First-principles data

* Ba2SbAs (space group P31m, #157): r2SCAN theoretical density 4.91 g/cm³, E_hull (compound itself excluded from the hull) 10 meV/atom, cohesion energy 3.63 eV atom⁻¹
* Zr3Ir (space group I-42m, #121): r2SCAN shear modulus μ 27 GPa, E 77 GPa
* AgCrTe2 (space group R3m, #160): r2SCAN+rVV10 formation enthalpy -0.28 eV atom⁻¹
* marshite (CuI): r2SCAN+D4 cell volume per atom 26.9 A^3/atom [experiment: volume = 27.74 Å³/atom (diffraction)]
* Lu2O2IBr (space group P2_1/m, #11): HSEsol cell volume per atom 21.8 A^3/atom
* La2Pt4Bi (space group P4/mmm, #123): PBE formation enthalpy -0.91 eV atom⁻¹
* Lu4Cu6S9 (space group C2/m, #12): PBE magnetic moment per atom 0.00 μ_B/atom
* SbO2 (space group Pmmn): PBE cell volume per atom 17.0 A^3/atom [experiment: SbO2 (Pna21): volume = 12.83 Å³/atom (diffraction)]
* Sr2CuO2I (space group R-3m, #166): DD-r2SCANH with spin-orbit coupling calculated energy gap 4.71 eV
* Cu2Cl3 (space group Imm2, #44): r2SCAN calculated energy gap 0.00 eV
* Pt2InSe3 (space group R-3m, #166): r2SCAN magnetic moment per atom 0.00 μ_B/atom
* Pr2Pd6B (space group Fm-3m, #225): r2SCAN+rVV10 theoretical density 10.12 g/cm³, E_hull (compound itself excluded from the hull) 10 meV/atom, DOS(EF) 1.22 per eV per atom
* GdZrAu2Ga2 (space group P-6m2, #187): r2SCAN maximum on-site magnetic moment 7.20 Bohr magnetons, magnetisation μ0M 0.76 T, magnitude of the spin polarisation of the Fermi-level density of states 45 %, FM stabilisation energy against the most favourable competing order 10 meV per magnetic atom
* TiMnCo3Sn2 (space group R-3m, #166): r2SCAN cell volume per atom 15.1 A^3/atom
* Zr2Co2BiSb (space group P-4m2, #115): r2SCAN+rVV10 magnetic moment per atom 0.00 μ_B/atom
* Cr2VO6 (space group Cmcm, #63): r2SCAN+U cell volume per atom 11.4 A^3/atom
* Al2TeO6 (space group R3): r2SCAN magnetic moment per atom 0.00 μ_B/atom
* NaCoS2 (space group P-3m1): r2SCAN E_hull (compound itself excluded from the hull) -36 meV/atom
* Na2CoGeO4 (space group Pc, #7): r2SCAN+U formation enthalpy -1.84 eV atom⁻¹
* RhBO3 (space group R-3c, #167): r2SCAN+U theoretical density 5.96 g/cm³, E_hull (compound itself excluded from the hull) -39 meV/atom
* Mg2Ti2NbN5 (space group Pnma, #62): r2SCAN formation enthalpy -1.57 eV atom⁻¹
* LaSbSe (space group P4/nmm, #129): PBE theoretical density 6.63 g/cm³, cohesion energy 4.71 eV atom⁻¹, DOS(EF) 0.10 per eV per atom
* AgF3 (space group C2/c, #15): HSE06 calculated minimum direct band gap 1.34 eV
* TiGe2O6 (space group Pbcn): DD-r2SCANH with spin-orbit coupling minimum direct energy gap less the fundamental gap with the dielectric-dependent hybrid DD-r²SCANH 0.23 eV